## In2NAs [P-4m2]
DFT (PBEsol) results
elastic stiffness constant C33: 105.0 GPa
elastic stiffness constant C44: 33.87 GPa
Poisson's ratio from the Hill-averaged bulk and shear moduli: 0.355
Vickers hardness predicted by an empirical model: 4.011 GPa
longitudinal sound velocity v_l (polycrystalline): 4.350 km/s
transverse elastic wave velocity in the polycrystal: 2.061 km/s

## rhombohedral rubidium yttrium sulfide (RbYS₂) [R-3m, #166]
DFT (PBEsol) results
elastic stiffness constant C33: 83.14 GPa
elastic stiffness constant C44: 28.23 GPa
Poisson's ratio from the Hill-averaged bulk and shear moduli: 0.243
longitudinal sound velocity v_l (polycrystalline): 4.759 km/s
transverse elastic wave velocity in the polycrystal: 2.773 km/s
Debye characteristic temperature from elastic data: 307.5 K

## TiSiC2 [R3m], +0.75% biaxial strain in the (0001) plane
DFT (PBEsol) results
elastic stiffness constant C33: 361.4 GPa
elastic stiffness constant C44: 29.78 GPa
energy difference ΔE with respect to the unstrained lattice: 1.549 meV atom⁻¹
average in-plane normal stress (+ tensile, − compressive): 2.964 GPa
Poisson's ratio from the Hill-averaged bulk and shear moduli: 0.333
longitudinal sound velocity v_l (polycrystalline): 8.774 km/s

## hexagonal titanium [P6/mmm, #191], at 6 GPa
DFT (PBEsol) results
elastic stiffness constant C33: 292.7 GPa
elastic stiffness constant C44: 59.15 GPa
Poisson's ratio from the Hill-averaged bulk and shear moduli: 0.291
longitudinal sound velocity v_l (polycrystalline): 6.740 km/s
transverse elastic wave velocity in the polycrystal: 3.658 km/s
Debye characteristic temperature from elastic data: 485.8 K
lab value: Ti (P6/mmm) at ambient pressure: C33 228.4 GPa (300 K, measured polycrystal stiffness), C44 70.5 GPa (300 K, measured polycrystal stiffness); Ti (P63/mmc) at ambient pressure: Poisson's ratio 0.321 (293 K), longitudinal speed of sound 5.99 km/s (298 K), transverse speed of sound 3.125 km/s (298 K); Ti (hcp, P63/mmc) at ambient pressure: Debye temperature 420 K (determined near 4 K)

## wurtzite magnesium selenide [P6₃mc, #186]
DFT (PBEsol) results
elastic stiffness constant C33: 67.70 GPa
elastic stiffness constant C44: 13.69 GPa
Poisson's ratio from the Hill-averaged bulk and shear moduli: 0.362
longitudinal sound velocity v_l (polycrystalline): 4.518 km/s
transverse elastic wave velocity in the polycrystal: 2.101 km/s
Debye characteristic temperature from elastic data: 237.3 K

## rhombohedral cadmium zinc selenide (CdZnSe₂) [R3m, #160]
DFT (PBEsol) results
elastic stiffness constant C33: 102.6 GPa
elastic stiffness constant C44: 17.59 GPa
Poisson's ratio from the Hill-averaged bulk and shear moduli: 0.341
longitudinal sound velocity v_l (polycrystalline): 3.900 km/s
transverse elastic wave velocity in the polycrystal: 1.914 km/s
Debye characteristic temperature from elastic data: 218.2 K

## trigonal In₃STe₂ [P-3m1, #164]
DFT (PBEsol) results
elastic stiffness constant C33: 60.77 GPa
elastic stiffness constant C44: 15.89 GPa
Poisson's ratio from the Hill-averaged bulk and shear moduli: 0.378
longitudinal sound velocity v_l (polycrystalline): 3.240 km/s
transverse elastic wave velocity in the polycrystal: 1.434 km/s
Debye characteristic temperature from elastic data: 161.3 K

## trigonal strontium gallium tin hydride (SrGaSnH) [P3m1, #156], biaxial ε_∥ = -0.8%, (0001) plane
DFT (PBEsol) results
elastic stiffness constant C33: 55.67 GPa
elastic stiffness constant C44: 33.41 GPa
energy difference ΔE with respect to the unstrained lattice: 1.192 meV atom⁻¹
average in-plane normal stress (+ tensile, − compressive): -1.045 GPa
Poisson's ratio from the Hill-averaged bulk and shear moduli: 0.203
longitudinal sound velocity v_l (polycrystalline): 4.125 km/s

## LiBC [P63/mmc]
DFT (PBEsol) results
elastic stiffness constant C33: 191.5 GPa
elastic stiffness constant C44: 56.49 GPa
Poisson's ratio from the Hill-averaged bulk and shear moduli: 0.163
longitudinal sound velocity v_l (polycrystalline): 12.42 km/s
transverse elastic wave velocity in the polycrystal: 7.879 km/s
Debye characteristic temperature from elastic data: 1317 K

## KAsF6 [R-3m]
DFT (PBEsol) results
elastic stiffness constant C33: 37.63 GPa
elastic stiffness constant C44: 6.99 GPa
Poisson's ratio from the Hill-averaged bulk and shear moduli: 0.313
longitudinal sound velocity v_l (polycrystalline): 2.970 km/s
transverse elastic wave velocity in the polycrystal: 1.548 km/s
Debye characteristic temperature from elastic data: 211.8 K

## BeTiSi [P63/mmc]
DFT (PBEsol) results
elastic stiffness constant C33: 184.2 GPa
elastic stiffness constant C44: 129.2 GPa
Poisson's ratio from the Hill-averaged bulk and shear moduli: 0.195
longitudinal sound velocity v_l (polycrystalline): 8.717 km/s
transverse elastic wave velocity in the polycrystal: 5.367 km/s
Debye characteristic temperature from elastic data: 762.0 K

## tetragonal CaAgTeF [P4/nmm, #129]
DFT (PBEsol) results
elastic stiffness constant C33: 76.62 GPa
elastic stiffness constant C44: 29.29 GPa
Poisson's ratio from the Hill-averaged bulk and shear moduli: 0.309
longitudinal sound velocity v_l (polycrystalline): 3.955 km/s
transverse elastic wave velocity in the polycrystal: 2.081 km/s
Debye characteristic temperature from elastic data: 254.8 K

## 3R-InCuO₂
DFT (PBEsol) results
elastic stiffness constant C33: 344.8 GPa
elastic stiffness constant C44: 17.81 GPa
Poisson's ratio from the Hill-averaged bulk and shear moduli: 0.375
longitudinal sound velocity v_l (polycrystalline): 5.373 km/s
transverse elastic wave velocity in the polycrystal: 2.403 km/s
Debye characteristic temperature from elastic data: 338.6 K

## tetragonal Co-Pt-Ni-Al compound CoPtNiAl₃ [P4mm, #99]
DFT (PBEsol) results
elastic stiffness constant C33: 226.0 GPa
elastic stiffness constant C44: 116.0 GPa
intraband plasma frequency ω_p (isotropic average): 5.119 eV
ab-plane unscreened plasma frequency: 5.039 eV
ω_p ∥ c: 5.275 eV
product of resistivity and electron mean free path, averaged over directions: 12.12 10⁻¹⁶ Ω m²

## trigonal MgZnSSe [P3m1, #156], biaxial ε_∥ = -1.5%, (0001) plane
DFT (PBEsol) results
elastic stiffness constant C33: 120.5 GPa
elastic stiffness constant C44: 15.49 GPa
energy difference ΔE with respect to the unstrained lattice: 3.898 meV atom⁻¹
average in-plane normal stress (+ tensile, − compressive): -1.685 GPa
Poisson's ratio from the Hill-averaged bulk and shear moduli: 0.353
longitudinal sound velocity v_l (polycrystalline): 4.947 km/s

## delafossite CuScO2 [R-3m]
DFT (PBEsol) results
elastic stiffness constant C33: 392.1 GPa
elastic stiffness constant C44: 18.77 GPa
Poisson's ratio from the Hill-averaged bulk and shear moduli: 0.359
longitudinal sound velocity v_l (polycrystalline): 6.736 km/s
transverse elastic wave velocity in the polycrystal: 3.159 km/s
Debye characteristic temperature from elastic data: 454.9 K

## BaGaGeH [P3m1]
DFT (PBEsol) results
elastic stiffness constant C33: 62.69 GPa
elastic stiffness constant C44: 42.76 GPa
Poisson's ratio from the Hill-averaged bulk and shear moduli: 0.187
longitudinal sound velocity v_l (polycrystalline): 4.211 km/s
transverse elastic wave velocity in the polycrystal: 2.613 km/s
Debye characteristic temperature from elastic data: 313.1 K

## tetragonal Ge₃Si [P-4m2, #115]
DFT (PBEsol) results
elastic stiffness constant C33: 126.3 GPa
elastic stiffness constant C44: 64.59 GPa
Poisson's ratio from the Hill-averaged bulk and shear moduli: 0.212
Vickers hardness predicted by an empirical model: 8.033 GPa
longitudinal sound velocity v_l (polycrystalline): 5.601 km/s
transverse elastic wave velocity in the polycrystal: 3.385 km/s

## hexagonal close-packed magnesium metal
DFT (PBEsol) results
elastic stiffness constant C33: 69.50 GPa
elastic stiffness constant C44: 18.72 GPa
Poisson's ratio from the Hill-averaged bulk and shear moduli: 0.274
longitudinal sound velocity v_l (polycrystalline): 6.019 km/s
transverse elastic wave velocity in the polycrystal: 3.357 km/s
Debye characteristic temperature from elastic data: 394.3 K
lab value: C33 62 GPa (hexagonal, single crystal), C44 16.7 GPa (hcp, single crystal, 298 K), Poisson's ratio 0.29 (isotropic), longitudinal speed of sound 5.78 km/s (polycrystal, 293 K), transverse speed of sound 3.05 km/s (drawn, annealed), Debye temperature 400 K (compiled low-temperature limit)

## InBN2 [P-4m2], +0.5% biaxial strain in the (001) plane
DFT (PBEsol) results
elastic stiffness constant C33: 417.5 GPa
elastic stiffness constant C44: 118.9 GPa
energy difference ΔE with respect to the unstrained lattice: 0.463 meV atom⁻¹
average in-plane normal stress (+ tensile, − compressive): 1.739 GPa
Poisson's ratio from the Hill-averaged bulk and shear moduli: 0.275
longitudinal sound velocity v_l (polycrystalline): 7.549 km/s

## tetragonal scandium gallium carbide (Sc₂GaC₂) [I4/mmm, #139]
DFT (PBEsol) results
elastic stiffness constant C33: 346.9 GPa
elastic stiffness constant C44: 73.56 GPa
intraband plasma frequency ω_p (isotropic average): 4.269 eV
ab-plane unscreened plasma frequency: 4.345 eV
ω_p ∥ c: 4.114 eV
product of resistivity and electron mean free path, averaged over directions: 13.86 10⁻¹⁶ Ω m²

## tetragonal Ga₃P₂Sb [I-4m2, #119]
DFT (PBEsol) results
elastic stiffness constant C33: 111.4 GPa
elastic stiffness constant C44: 51.12 GPa
Poisson's ratio from the Hill-averaged bulk and shear moduli: 0.249
Vickers hardness predicted by an empirical model: 6.432 GPa
longitudinal sound velocity v_l (polycrystalline): 5.158 km/s
transverse elastic wave velocity in the polycrystal: 2.981 km/s

## MgZnSe2 [R-3m], -3.6% uniaxial strain along [0001]
DFT (PBEsol) results
elastic stiffness constant C33: 136.9 GPa
elastic stiffness constant C44: 38.59 GPa
energy difference ΔE with respect to the unstrained lattice: 9.060 meV atom⁻¹
stress along the uniaxial loading direction (positive for tension): -4.053 GPa
Poisson's ratio from the Hill-averaged bulk and shear moduli: 0.309
longitudinal sound velocity v_l (polycrystalline): 4.797 km/s

## θ-Al2Cu [I4/mcm], at 3 GPa
DFT (PBEsol) results
elastic stiffness constant C33: 214.3 GPa
elastic stiffness constant C44: 31.81 GPa
Poisson's ratio from the Hill-averaged bulk and shear moduli: 0.329
longitudinal sound velocity v_l (polycrystalline): 6.319 km/s
transverse elastic wave velocity in the polycrystal: 3.188 km/s
Debye characteristic temperature from elastic data: 440.4 K
lab value: Al2Cu (I4/mcm) at ambient pressure: Poisson's ratio 0.34, Debye temperature 402 K (single crystal, from elastic constants, pulse-echo-overlap elastic constants at 4.2 K)